{"formula": "trigonal Sn2Ca6O", "sg": "#164", "xc": "r2SCAN+D3(BJ)-ATM", "theoretical band gap [eV]": 0.15}
{"formula": "tetragonal AlFe2 (1 0 0)", "sg": "#139", "case": "slab thickness = 7.2 Å", "xc": "HSE06", "theoretical band gap [eV]": 0.00}
{"formula": "orthorhombic CdMg2S2Se (0 1 0)", "sg": "#36", "case": "slab thickness = 10.7 Å", "xc": "HSE06", "theoretical band gap [eV]": 3.37}
{"formula": "monoclinic CuPdLaCa", "sg": "#6", "xc": "HSE06", "theoretical band gap [eV]": 0.00}
{"formula": "tetragonal Al5Ni2Nb (1 0 0)", "sg": "#139", "case": "slab thickness = 9.8 Å", "xc": "HISS", "theoretical band gap [eV]": 0.00}
{"formula": "NiYb2BaO5", "case": "(100)-oriented film, slab thickness of about 7 Å", "xc": "PBEsol", "theoretical band gap [eV]": 0.00}
{"formula": "orthorhombic MoW3C4 (1 0 0)", "sg": "#44", "case": "slab thickness = 4.3 Å", "xc": "HSE06", "theoretical band gap [eV]": 0.00}
{"formula": "tetragonal W3VTa2", "sg": "#123", "xc": "PBEsol", "theoretical band gap [eV]": 0.00}
{"formula": "CuInS2 (copper indium sulfide)", "case": "(010)-oriented film, around 8 Å in thickness, indices relative to the ordered structure's axes, outermost S exchanged for Se", "xc": "HSE06", "theoretical band gap [eV]": 1.85}
{"formula": "tetragonal NiCo3Mn4", "sg": "#123", "xc": "HSE06", "theoretical band gap [eV]": 0.00}
{"formula": "monoclinic Mo2V5 (1 0 0)", "sg": "#12", "case": "slab thickness = 13.4 Å", "xc": "LDA", "theoretical band gap [eV]": 0.00}
{"formula": "orthorhombic Mn2CaNP (1 0 0)", "sg": "#63", "case": "slab thickness = 7.1 Å", "xc": "HSE06", "theoretical band gap [eV]": 0.00}
{"formula": "monoclinic Au3Pd2Ca2 (0 0 1)", "sg": "#12", "case": "slab thickness = 19.2 Å", "xc": "OFR2", "theoretical band gap [eV]": 0.00}
{"formula": "tetragonal Ag3Hf", "sg": "#129", "xc": "r2SCAN+rVV10+SOC", "theoretical band gap [eV]": 0.00}
{"formula": "AgZrHfMg", "case": "(110)-oriented film, thickness ~9 Å, Au replacing the outermost Ag atoms", "xc": "HSE06", "theoretical band gap [eV]": 0.00}
{"formula": "rhombohedral PbSnO3 (lead metastannate)", "sg": "#148", "case": "(11-20) surface plane, slab thickness = 5.5 Å", "xc": "HSE12s+SOC", "theoretical band gap [eV]": 3.89, "experiment": "bulk PbSnO3 (Fd-3m): band gap 2.8 eV (powder, UV-vis diffuse reflectance)"}
{"formula": "cubic In2Sc6N (1 1 1)", "sg": "#225", "case": "slab thickness = 15.4 Å", "xc": "HISS", "theoretical band gap [eV]": 0.00}
{"formula": "hexagonal SnAg2La (11-20)", "sg": "#194", "case": "slab thickness = 11.9 Å", "xc": "r2SCAN+SOC", "theoretical band gap [eV]": 0.00}
{"formula": "NiRb2S2", "case": "(010)-oriented film, around 11 Å in thickness, indices relative to the ordered structure's axes, outermost S exchanged for O", "xc": "HSE12", "theoretical band gap [eV]": 1.22}
{"formula": "tetragonal RuCrTa6 (1 0 0)", "sg": "#139", "case": "slab thickness = 11.2 Å", "xc": "HSE06", "theoretical band gap [eV]": 0.00}
{"formula": "tetragonal NbHfAlO6 (1 0 0)", "sg": "#102", "case": "slab thickness = 9.3 Å", "xc": "HSE06", "theoretical band gap [eV]": 4.28}
{"formula": "monoclinic Sn2Ge2STe3", "sg": "#8", "xc": "revPBE0", "remark": "doubtful", "theoretical band gap [eV]": 1.07}
{"formula": "MgCdS2", "sg": "P-4m2", "case": "(100) surface, 18.3 Å film", "xc": "r2SCAN+D4", "theoretical band gap [eV]": 2.54}
{"formula": "tetragonal Mg2Ba2P2O", "sg": "#139", "xc": "LDA", "theoretical band gap [eV]": 0.37}
{"formula": "tetragonal AgMgBaGe2 (1 0 0)", "sg": "#119", "case": "slab thickness = 6.8 Å", "xc": "r2SCAN", "theoretical band gap [eV]": 0.00}
{"formula": "hexagonal Ba3Na3AsSb2", "sg": "#189", "xc": "optB86b-vdW", "theoretical band gap [eV]": 0.67}
{"formula": "tetragonal PtRh", "sg": "#129", "xc": "r2SCAN+SOC", "theoretical band gap [eV]": 0.00}
{"formula": "trigonal Ba8S7O", "sg": "#164", "xc": "HSEsol", "theoretical band gap [eV]": 2.63}
{"formula": "trigonal SnGa2Au2Sr", "sg": "#164", "xc": "HSE12s", "theoretical band gap [eV]": 0.00}
{"formula": "orthorhombic Ti2GeSi3 (1 1 0)", "sg": "#25", "case": "slab thickness = 4.5 Å", "xc": "HSE06", "theoretical band gap [eV]": 0.00}
{"formula": "orthorhombic Bi4La5Sb", "sg": "#71", "xc": "WC", "theoretical band gap [eV]": 0.00}
{"formula": "AuCu5Sn6", "sg": "R-3", "case": "(11-20) surface, 10.8 Å film", "xc": "HSE06", "theoretical band gap [eV]": 0.00}